Compound & Space group & System & Theory & Remark & Calculated energy gap [eV] & experiment \\
\hline
Ruddlesden-Popper Ba2PbO4 & I4/mmm & (001) surface, 13.3 Å film & LDA & - & 1.59 & bulk Ba2PbO4 (tetragonal, I4/mmm): band gap 1.7 eV (powder) \\
tetragonal rutile tin(IV) oxide (110) & - & 16.8 Å thin film & HSE06@PBE & - & 2.22 & bulk SnO2 (P42/mnm): optical gap 3.63 eV (powder, diffuse reflectance) \\
2H ε-gallium monoselenide & - & - & LDA+SOC & - & 0.54 & band gap 2.0 eV (300 K) \\
cesium silver oxide (CsAgO) & I4/mmm & - & HSE06@PBE & - & 2.95 & - \\
ordered In$_{0.5}$Al$_{0.5}$P$_{0.5}$Sb$_{0.375}$As$_{0.125}$ & R3m & - & HSE06@PBE & - & 0.78 & - \\
Cd2TeSe & P-4m2 & - & PBEsol0 & - & 1.82 & - \\
trirutile lithium hexafluorotitanate (001) & - & 18.1 Å thin film & HSE06 & - & 6.70 & - \\
SrZrO3 & Imma & - & PBE0@PBE & - & 6.25 & - \\
diamond-cubic germanium (111) & Fd$\bar{3}$m & H-terminated 10.0 Å slab & GGA-PBEsol & - & 0.28 & - \\
Heusler LiAg2Sn & Fm-3m & (110) surface, 9.3 Å film & GGA-PBEsol & - & 0.00 & - \\
ordered AlGaP$_{0.5}$Sb$_{0.5}$Bi & C2 & - & GGA-PBE & doubtful: so small a gap may close between the k-points & 0.08 & - \\
Al4In2P2As3Sb & Cm & - & B3LYP & - & 1.97 & - \\